First-principles data

Crystal & Symmetry & Case & Functional & Mean atomic volume [Å³/atom] & measured \\
\hline
tetragonal PbTiO3 & P4mm & -2% biaxial strain in the (001) plane & PBEsol & 13.0 & unstrained PbTiO3 (P4mm): volume 12.62 Å³/atom (298 K, diffraction) \\
Sc2In & P63/mmc, #194 & - & PBEsol & 22.3 & - \\
2H-silicon carbide & P63mc, #186 & - & revPBE & 10.7 & volume 10.34 Å³/atom (diffraction) \\
ordered AlP0.5As0.5 & P3m1, #156 & -2.4% isotropic strain within the (11-20) plane & PBEsol & 21.0 & - \\
Ruddlesden-Popper Sr2TiO4 & I4/mmm & - & PET-MAD-S 1.6 (machine-learned potential) & 13.6 & volume 13.58 Å³/atom (diffraction) \\
SnSiO4 & Cmmm & - & rigid-ion Morse (force field) & 10.1 & - \\
ilmenite-type MgGeO3 & R-3 & at 12 GPa & rigid-ion Morse (force field) & 9.4 & MgGeO3 (R-3) at ambient pressure: volume 9.67 Å³/atom (diffraction) \\
ScCu2 & I4/mmm, #139 & - & PBEsol & 14.6 & - \\
face-centered cubic iridium & - & -1.5% isotropic strain within the (001) plane & GFN1-xTB (tight binding) & 15.0 & unstrained Ir (Fm-3m): volume 14.15 Å³/atom (diffraction) \\
rocksalt lanthanum monotelluride & - & - & r2SCAN & 34.2 & volume 33.22 Å³/atom (diffraction) \\
fcc titanium & - & -0.8% isotropic strain within the (111) plane & GFN1-xTB (tight binding) & 18.2 & unstrained Ti (P63/mmc): volume 17.66 Å³/atom (diffraction) \\
Ir2Sb & Fm-3m & - & MACE-MPA-0 (machine-learned potential) & 18.3 & - \\